When RuTc3Y2 (space group P63/mmc, no. 194) is calculated with r²SCAN, the average volume per atom is 18.1 Å³ per atom.
When Ir2KGe2 (space group I4/mmm, no. 139) is calculated with r²SCAN, the average volume per atom is 19.7 Å³ per atom.
We ran HSE06 on InAgNa2F6 (space group R3, no. 146) and found that its average volume per atom is 14.6 Å³ per atom.
When RaGe2Br6 (space group R32, no. 155) is calculated with r²SCAN+rVV10, the average volume per atom is 34.2 Å³ per atom.
We ran r²SCAN on Ga3Na (space group I-4m2, no. 119) and found that its average volume per atom is 22.9 Å³ per atom.
We ran r²SCAN+rVV10 on AuBr2F (space group C2/m, no. 12) and found that its average volume per atom is 28.9 Å³ per atom.
We ran r²SCAN on Al2LuLaO6 (space group Pmn21, no. 31) and found that its average volume per atom is 10.5 Å³ per atom.
We ran r²SCAN on NbOI2 (space group C2, no. 5) and found that its average volume per atom is 28.6 Å³ per atom.
When Ag5Li2F (space group R-3m, no. 166) is calculated with r²SCAN+rVV10, the average volume per atom is 14.5 Å³ per atom.
We ran HSE06 on double perovskite MoMgBa2O6 and found that its average volume per atom is 13.2 Å³ per atom.
We ran r²SCAN on TiCeBa2O6 (space group C2/m, no. 12) and found that its average volume per atom is 14.9 Å³ per atom.
We ran r²SCAN on TaSiP (space group P4/nmm, no. 129) and found that its average volume per atom is 15.1 Å³ per atom.
We ran r²SCAN+rVV10 on TiThBr8 (space group Cm, no. 8) and found that its average volume per atom is 33.5 Å³ per atom.
We ran r²SCAN on LiBF4 (space group Pmn21, no. 31) and found that its average volume per atom is 9.7 Å³ per atom. Experiment gives LiBF4 (P3121) a volume of 12.67 Å³/atom (200 K, diffraction).
We ran r²SCAN+rVV10 on Al3ZrC3 (space group P63/mmc, no. 194) and found that its average volume per atom is 11.6 Å³ per atom.
We ran r²SCAN+rVV10 on LiSbSBr2 (space group Cmcm, no. 63) and found that its average volume per atom is 24.0 Å³ per atom.